First-principles data

Compound & Space group & System & Functional & Remark & Result & experimental value \\
\hline
MnFeGe2 & P21 & -0.8% uniaxial strain along [100] & DFT-r2SCAN & - & net spin moment 1.07 Bohr magnetons per atom & - \\
Hf2ZrSiO8 & Pmm2 & on the lattice of Hf2ZrTiO8 & DFT-PBE & - & calculated min. direct gap 1.324 eV & - \\
Al$_4$CuRu & #65 & -1% (100) biaxial strain & DFT (LDA) & - & longest center-to-vertex distance in the Cu coordination polyhedron 3.133 Å; strain along the (100) plane normal 0.935 % & - \\
Pd2Au3Cd2Si3 & P2/m & - & DFT-PBEsol & - & mean Cd-site bond distance (CN = 10) 2.918 Å & - \\
LaZn$_2$ & #191 & sheared by +0.75% between the [1$\bar{1}$00] and [0001] axes & DFT-PBEsol & - & lowest ω$_{opt}$(Γ) (< 0 if imaginary) 119.4 cm⁻¹ & - \\
NZr & #194 & - & DFT (LDA) & - & density of electronic states g(E) within roughly 0.2 eV on either side of the Fermi level 0.271 states/eV per atom & - \\
GeO$_4$Ti & #65 & at a pressure of 2.5 GPa & CHGNet 0.3.0 (machine-learned potential) & - & average volume per atom 10.1 Å^3/atom & - \\
Ga$_3$In$_5$P$_3$Sb$_5$ & #6 & +2.4% (100) biaxial strain & DFT-PBEsol & - & E$_{strained}$ − E$_{unstrained}$ 8.149 meV/atom; ⟨σ$_∥$⟩ (tension positive) 1.928 GPa & - \\
rhombohedral BaTiO3 & R3m & -3% uniaxial strain along [0001] & rigid-ion Morse (force field) & doubtful & average volume per atom 12.6 Å^3/atom & unstrained BaTiO3 (R3m): volume 12.84 Å³/atom (diffraction) \\
B$_2$C$_3$Th$_3$ & #10 & +2% [001] uniaxial strain, lateral dimensions fixed & DFT-r2SCAN & - & density of electronic states g(E) within roughly 0.2 eV on either side of the Fermi level 0.310 states/eV per atom; E$_{strained}$ − E$_{unstrained}$ 6.875 meV/atom; uniaxial stress (tension positive) 6.615 GPa & - \\
S$_5$Sn$_4$Te$_3$ & #8 & -1.5% (100) biaxial strain & PBE+D3(BJ) & - & lattice parameter along the a axis 25.67 Å; lattice constant b 3.751 Å; c 6.517 Å; ρ$_{calc}$ 5.514 g/cm³; mean nearest-neighbour distance 2.673 Å; shortest S–X distance (X in the first shell) 2.582 Å & - \\
BaSrTi2O6 & Fm-3m & - & DFT-r2SCAN & doubtful: it includes the strain energy of another functional's geometry & heat of formation -3.43 eV/atom & - \\
CdSnTe$_2$ & #99 & - & DFT (LDA) & doubtful & average band velocity magnitude at E$_F$ 4.575 10⁵ m/s & - \\
AgAlNi$_2$ & #216 & - & LAK & - & density of electronic states g(E) within roughly 0.2 eV on either side of the Fermi level 0.598 states/eV per atom; average band velocity magnitude at E$_F$ 5.547 10⁵ m/s & - \\
NiO & P4/nmm & - & vdW-DF-C09 & - & heat of formation -0.68 eV/atom & NiO (Fm-3m): formation enthalpy -244 kJ/mol, or -1.26 eV/atom (298 K) \\
Cd3Sn5O8 & Fmm2 & - & vdW-DF-C09 & - & density of electronic states g(E) within roughly 0.4 eV on either side of the Fermi level 0.136 states/eV per atom & - \\
Nb$_2$O$_6$PbSr & #123 & +2.4% (001) biaxial strain & PET-OMAD-S (machine-learned potential) & - & average volume per atom 13.6 Å^3/atom & - \\
Al$_2$As$_2$InSb & #44 & - & DFT-PBE & - & ρ$_{calc}$ 4.434 g/cm³; mean nearest-neighbour distance 2.570 Å; lattice parameter along the a axis 4.253 Å; lattice constant b 4.282 Å; c 18.11 Å; mean Sb-site bond distance (CN = 4) 2.727 Å & - \\
SnGe5N8 & Pm & -3.6% biaxial strain in the (001) plane & LAK & - & calculated min. direct gap 2.509 eV & - \\
AlC$_2$GaSc$_6$ & #123 & - & DFT-PBE & doubtful & density of electronic states g(E) within roughly 0.2 eV on either side of the Fermi level 0.176 states/eV per atom & - \\
CdGeO$_4$Zn & #74 & keeping the CdZnSiO$_4$ lattice & DFT-PBEsol & - & calculated min. direct gap 0.688 eV & - \\
Ba$_2$O$_6$SnTi & #225 & - & MACE-MPA-0 (machine-learned potential) & - & total energy with respect to the P4/mmm structure -7.97 meV/atom & - \\
Se$_2$Si & #205 & - & DFT-HSE06 & - & calculated band gap E$_g$ 0.00 eV & Se2Si (phase not stated): band gap 2.4 eV \\
HfW3S4O4 & Cmmm & - & DFT (LDA) & - & heat of formation -1.74 eV/atom & - \\
MoS$_4$Te$_4$W$_3$ & #6 & uniaxial strain ∥ [010]: +3% & r2SCAN+D3(BJ) & - & lattice parameter along the a axis 5.889 Å; lattice constant b 3.439 Å; c 13.30 Å; ρ$_{calc}$ 7.926 g/cm³; mean nearest-neighbour distance 2.552 Å; shortest Te–X distance (X in the first shell) 2.696 Å & - \\
Bi$_4$GeTe$_7$ & #164 & - & rev-vdW-DF2 & - & lattice parameter along the a axis 4.390 Å; c 23.97 Å; ρ$_{calc}$ 7.478 g/cm³; mean nearest-neighbour distance 3.082 Å; shortest Ge–X distance (X in the first shell) 3.022 Å; longest center-to-vertex distance in the Ge coordination polyhedron 3.022 Å & a = 4.352 Å (hexagonal), density 7.638 g/cm³ (trigonal, from X-ray cell) \\
GaLiO$_4$Si & #12 & - & DFT-r2SCAN & - & calculated min. direct gap 4.370 eV & - \\
cotunnite (PbCl2) & Pnma & -1.6% uniaxial strain along [100] & DFT-r2SCAN & - & average volume per atom 26.5 Å^3/atom & unstrained PbCl2 (Pnma): volume 25.91 Å³/atom (diffraction) \\
Zr2TiSiO8 & Cmmm & - & DFT-r2SCAN & doubtful & electron band mass 1.73 m_e & - \\
C$_2$N$_3$Ta$_2$W$_3$ & #156 & -0.5% (0001) biaxial strain & DFT-PBEsol & - & lattice parameter along the a axis 2.893 Å; c 14.25 Å; ρ$_{calc}$ 15.74 g/cm³; mean nearest-neighbour distance 2.182 Å; shortest N–X distance (X in the first shell) 2.169 Å; longest center-to-vertex distance in the N coordination polyhedron 2.244 Å & - \\
HgI$_4$Zn & #115 & - & vdW-DF2 & - & reciprocal of the direction-averaged inverse hole effective mass 0.698 m_e & - \\
AuIn$_2$Ni & #10 & +1.5% (100) biaxial strain & DFT-PBEsol & doubtful & E$_{strained}$ − E$_{unstrained}$ 2.982 meV/atom & - \\